Q: What does r2SCAN+rVV10 give for Ni3Nb [#59]?
A: The enthalpy of formation is -0.28 eV/atom.
In the lab, it shows a formation enthalpy of -130 kJ/mol (give or take 0.049, by calorimetry).

Q: What does DFT (r2SCAN) give for RuPd15B8 [Cm]?
A: The enthalpy of formation is -0.26 eV/atom.

Q: What does DFT (r2SCAN) give for NbAl31O48 [#146]?
A: The enthalpy of formation is -3.25 eV/atom.

Task: estimate the DFT (r2SCAN) result for monoclinic CoSb2 [P21/c].
Answer: enthalpy of formation -0.09 eV/atom
Experimentally, CoSb2 (P21/c) has a formation enthalpy of -54 kJ/mol, or -0.187 eV/atom (298 K).

Task: estimate the r2SCANh result for Mg7HgZn8Si16As32 [I-4].
Answer: enthalpy of formation -0.33 eV/atom

Q: What does HSE06+D3 give for Cu2Ga2SeS3 [C2]?
A: The enthalpy of formation is -0.69 eV/atom.

Task: estimate the DFT (r2SCAN) result for Cs3YTe3 [C2/m].
Answer: enthalpy of formation -1.46 eV/atom

Q: What does DFT (r2SCAN) give for Cu64O [#216] (no spin)?
A: The enthalpy of formation is 0.01 eV/atom.

Q: What does r2SCAN+U give for ordered In1.75Ga0.25V2O7 [#5]?
A: The enthalpy of formation is -2.21 eV/atom.

Q: What does DFT (r2SCAN) give for GaCa3N3 [#176]?
A: The enthalpy of formation is -0.96 eV/atom.

Task: estimate the DFT (PBEsol) result for D019 Ir3W.
Answer: enthalpy of formation -0.37 eV/atom

Q: What does DFT (r2SCAN) give for Zn2Au3Ac [#63]?
A: The enthalpy of formation is -0.61 eV/atom.